Simulation summary

NaGaH4 [F-43m] by GAM -> hole mass (harmonic mean over directions) 0.932 m_e
PtRuSi4Ti4 [C2/m] by DFT (r2SCAN) -> density of states within about 0.4 eV of the Fermi level 0.683 states/eV per atom, highest zone-centre vibration of the computed cell 510.1 cm⁻¹, energy of mixing from Ti2RuSi2 and Ti2PtSi2 in the Immm structure 4.300 meV/atom
Au2In3Sc2Zn [P-4m2] by hybrid DFT (HSE06) -> density of states within about 0.2 eV of the Fermi level 0.304 states/eV per atom
Cu2O4Si [I-42d], +1.6% (001) biaxial strain by MS-B86bl (remark: doubtful: the run may have ended in a false, metastable or unconverged electronic or spin state) -> density of states within about 0.4 eV of the Fermi level 0.740 states/eV per atom, largest spin moment on one atom 0.003 μB
Hf2N2Ta [R-3m] by hybrid DFT (HSE06) -> density of states within about 0.2 eV of the Fermi level 0.297 states/eV per atom
In3AlSbAs3 [Cm] by PET-OMat-S (machine-learned potential) -> elastic Debye temperature 241.4 K
BaEu4Li [P4/mmm] by DFT (PBEsol) -> density of states within about 0.2 eV of the Fermi level 1.701 states/eV per atom, spin polarisation near the Fermi level 43.95 %, shear modulus (Hill average) 9.88 GPa, Young's modulus (Hill average) 24.07 GPa, elastic constant C11 27.81 GPa, elastic constant C12 3.07 GPa
chalcopyrite GeSb2Zn [I-42d] by DFT (r2SCAN) (remark: without LO-TO splitting) -> top optical phonon 227 cm⁻¹
wurtzite indium antimonide, biaxially strained by -4.5% in the (0001) plane, cell otherwise fixed by PET-OMAD-S (machine-learned potential) (remark: without LO-TO splitting) -> top optical phonon 195 cm⁻¹ [lab value: unstrained InSb (zincblende, F-43m): highest zone-centre phonon 179.6 cm⁻¹ (300 K, polarized micro-Raman)]
FLuSe [P4/nmm] by mBEEF -> energy of formation -2.88 eV per atom
HfAs2O6F2 [P-3m1] by optB86b-vdW -> calculated smallest direct gap 3.944 eV
Al2S2Se [I41md] by evGW0@r2SCAN -> calculated band gap 4.79 eV